InGa4Sb5 (indium gallium antimonide) (I-4m2) was studied in HISS, where its calculated band gap equals 0.99 eV.
Hg2STe (I-42d) was studied in AM05, where its calculated band gap equals 0.00 eV.
When TaLiO3 (R3c) is measured, the band gap is 4.71 eV (UV absorption edge). Within mBJ, LiNbO3-type TaLiO3 is found to have a calculated band gap of 5.11 eV.
IrSbSe (P2_13) (using the IrSbS cell parameters) was studied in GW (G0W0@r2SCAN), where its calculated band gap equals 1.44 eV.
V3C2Si (P6_3/mmc) (using the Ti3C2Si cell parameters) was studied in vdW-DF2, where its calculated band gap equals 0.00 eV.
Al3InP2Sb2 (Cm) was studied in SCAN+rVV10, where its calculated band gap equals 0.97 eV.
When HfO2 (P21/c) is measured, the band gap is 6.0 eV (monoclinic, approximate). monoclinic HfO2 was studied in RS-DDH, where its calculated band gap equals 6.12 eV.
Within HSE06 hybrid DFT, Ca3Sr2BaSi2Cl4 (C2) is found to have a calculated band gap of 0.74 eV.
Within DFT (PBEsol), YRhF6 (yttrium rhodium fluoride) (R-3) is found to have a calculated band gap of 1.88 eV.
Within PBEsol+DMFT, Mg2NbO3 (Immm) (on the lattice of Mg2VO3) is found to have a calculated band gap of 0.00 eV.
RbCs2AsF6 (Fm-3m) was studied in DFT-LDA, where its calculated band gap equals 4.33 eV.
AlAsSiS (P3m1) was studied in PBEsol0, where its calculated band gap equals 2.33 eV.
AuPS2 (Cm) was studied in DFT-LDA, where its calculated band gap equals 0.42 eV.
Within DFT-LDA, Ga3InSb2As2 (P3m1) is found to have a calculated band gap of 0.00 eV.
As measured, SiC (phase not stated) has a band gap of 3.0 eV (298 K). SiC (P3m1) was studied in BEEF-vdW, where its calculated band gap equals 1.95 eV.
the Ba-Pt-Cu compound BaPtCu (P-6m2) (using the BaPtZn cell parameters) was studied in HSEsol+SOC, where its calculated band gap equals 0.00 eV.
In the lab, unstrained ZnMoO4 (wolframite, P2/c) shows a band gap of 3.22 eV. Within HSE06 hybrid DFT, ZnMoO4 (zinc molybdenum oxide) (P2/c) (biaxial ε_∥ = -4.5%, (100) plane) is found to have a calculated band gap of 3.73 eV.
Within HSE12s+SOC, MgAl2B6 (magnesium aluminum boride) (P6/mmm) is found to have a calculated band gap of 0.00 eV.
Within DFT (PBEsol), Hf2TiTaN (hafnium titanium tantalum nitride) (P4/mmm) is found to have a calculated band gap of 0.00 eV.
Experiment gives CoAs2 (P21/c) a band gap of 0.35 eV (thermal gap, approximate). clinosafflorite (CoAs2) was studied in DFT-LDA (remark: doubtful: the k-points may have missed a band edge, or a crossing of bands), where its calculated band gap equals 0.15 eV.
In experiments on unstrained NaAsS2 (P21/c), the band gap is 2.23 eV. NaAsS2 (R-3m) (using the NaAsSe2 cell parameters) was studied in HSE06 hybrid DFT, where its calculated band gap equals 1.46 eV.
GaAsS4 (I-4) (using the AlAsS4 cell parameters) was studied in PBE0, where its calculated band gap equals 3.63 eV.
PbB2SiO6 (R-3) (using the PbB2GeO6 cell parameters) was studied in DD-r2SCANH, where its calculated band gap equals 6.93 eV.
NaGaTe2 (sodium gallium telluride) (P-3m1) (using the NaInTe2 cell parameters) was studied in BEEF-vdW, where its calculated band gap equals 0.00 eV.
CsCuTe (cesium copper telluride) (P6_3/mmc) was studied in HSE03, where its calculated band gap equals 1.30 eV.
the Hf-Au-In-Ga compound Hf4Au4InGa3 (P-43m) was studied in HSE06 hybrid DFT, where its calculated band gap equals 0.74 eV.
Within r2SCAN meta-GGA, Zr2TiPdSi4 (zirconium titanium palladium silicide) (Pm) is found to have a calculated band gap of 0.00 eV.
Within HISS, Ta2GaB (tantalum gallium boride) (Cm) is found to have a calculated band gap of 0.00 eV.
In the lab, unstrained ZnAs2 (monoclinic, P21/c) shows a band gap of 1.05 eV (exciton optical spectroscopy). ZnAs2 (P-3m1) (on the lattice of HgAs2) was studied in DFT (PBEsol), where its calculated band gap equals 0.00 eV.
the Sc-Ni-Pd compound Sc2NiPd (P4/mmm) was studied in HISS, where its calculated band gap equals 0.00 eV.
Within r2SCAN meta-GGA, Zn4PbS2Se3 (R3m) (using the HgZn4S2Se3 cell parameters) is found to have a calculated band gap of 1.26 eV.
Within DD-RSH-CAM, Sc2AlN3 (scandium aluminum nitride) (Immm) is found to have a calculated band gap of 1.76 eV.